According to r2SCAN meta-GGA, LiCu₂VS₄ (P4̄2m, tetragonal) has a computed minimum direct band gap of 1.23 eV.
According to HSE06 hybrid DFT, CsBi(SO₄)₂ (R3̄, rhombohedral) has a computed minimum direct band gap of 6.00 eV.
According to HSE06 hybrid DFT, CuBSeS (I212121) has a computed minimum direct band gap of 2.58 eV.
According to HSE06 hybrid DFT, LiYSe₂ (R3̄m, rhombohedral) has a computed minimum direct band gap of 3.62 eV.
According to HSE06 hybrid DFT, Hg₂MoO₂F₄ (C2, monoclinic) has a computed minimum direct band gap of 3.07 eV.
At the r2SCAN meta-GGA level, KCd₆(P₃O₁₀)(P₂O₇)₂ (P2₁/m, monoclinic) shows a computed minimum direct band gap of 4.18 eV.
In experiments on CdTiO3 (Pnma), the band gap is 2.8 eV (powder, diffuse reflectance). At the HSE06 hybrid DFT level, ferroelectric perovskite CdTiO₃ (Pna2₁, orthorhombic) shows a computed minimum direct band gap of 3.98 eV.
In experiments on GaP0.5As0.5 (alloy, F-43m), the smallest direct gap is 2.04 eV (polycrystal, 1e+17 carriers per cm³, 300 K, electroreflectance). According to HSE06 hybrid DFT, chalcopyrite Ga2AsP (I-42d) has a computed minimum direct band gap of 2.06 eV.
At the r2SCAN meta-GGA level, LiYSeCl2 (Cmcm) shows a computed minimum direct band gap of 2.67 eV.
At the r²SCAN+rVV10 level, NaSnCl3 (Pnma) shows a computed minimum direct band gap of 3.81 eV.
At the HSE06 hybrid DFT level, LuInS₂ (R3̄m, rhombohedral) shows a computed minimum direct band gap of 2.55 eV.
According to HSE06 hybrid DFT, Cs₂Cu₂TiTe₄ (C222, orthorhombic) has a computed minimum direct band gap of 2.01 eV.
According to HSE06 hybrid DFT, NaMgSb (Pnma, orthorhombic) has a computed minimum direct band gap of 1.93 eV.
At the HSE06 hybrid DFT level, skutterudite RhAs₃ shows a computed minimum direct band gap of 0.10 eV.
According to r2SCAN meta-GGA, PaOsPO (P4/nmm) has a computed minimum direct band gap of 0.07 eV.
According to HSE06 hybrid DFT, Na₄WO₅ (P1̄, triclinic) has a computed minimum direct band gap of 5.14 eV, a computed fundamental gap including spin–orbit effects of 5.06 eV, a density ρ of 4.91 g/cc and a decomposition energy (negative if stable) of -119 meV atom⁻¹.